r²SCAN predicts that ZnFeSi2N4 in P21 has a volume of 10 Å³/atom.

the study of adsorption in HSE06+D4 (starting from r2SCAN's structures) gives the (110) face of Sc2BC2 in I4/mmm an adsorption energy of H by HSE06+D4 of -0.75 eV, an adsorption energy of CO by HSE06+D4 of -1.61 eV and an adsorption energy of H less that of CO by HSE06+D4 of 0.87 eV.

HSE06+D3 predicts that chalcopyrite InGaSb2 has a volume of 30 Å³/atom.

r²SCAN gives the (10-10) face of Tl2TeO6 in P321 (on: anion) an adsorption energy of H on an anion of -1.96 eV.

HSE06 gives WMoS4 in Pm a computed least direct gap of 2.12 eV. In the lab, WMoS4 (alloy, P63/mmc) shows a smallest direct gap of 1.85 eV (photoluminescence).

r2SCAN+rVV10 predicts that MgZrSb2 in R-3m has a volume of 26 Å³/atom.

r2SCAN+rVV10 predicts that K2TiTe3 in C2/m has a density of 4.23 g/cm³, an energy above competing phases of 52 meV/atom and a cohesive energy of 3.40 eV/atom.

r²SCAN predicts that Mg35P in P-6m2 has a density of 1.84 g/cm³, an energy above competing phases of 60 meV/atom, a cohesive energy of 1.76 eV/atom and a states at Fermi level of 0.40 per eV per atom.

r²SCAN gives BaSrScO3Cl in P-421m a volume of 18 Å³/atom.

r²SCAN gives NaZnP in P63/mmc a net magnetic moment of 0.0 μB/atom.

r2SCAN+rVV10 predicts that NaHg2AlTe4 in I-42m has a density of 5.84 g/cm³ and a cohesive energy of 2.49 eV/atom.

r2SCAN+rVV10 predicts that the (001) face of LiCd3InS5 in Pm has a semilocal ionisation energy of 6.64 eV and a semilocal electron affinity of 5.28 eV.

r²SCAN gives a neutral C vacancy (V_C) in W3ReC4 in Fmm2 a change of the net moment by a vacancy of 0.00 μB.

HSE06 gives ordered inverse spinel magnesium indium oxide in P4122 a computed band gap of 3.0 eV.

r²SCAN predicts that the (100) face of KBaSnTaO6 in F-43m (remark: may be polar) has a surface energy of 1.2 J/m2.

r2SCAN+rVV10 predicts that Al2GeTe in I-42d has a bulk modulus of 57 GPa.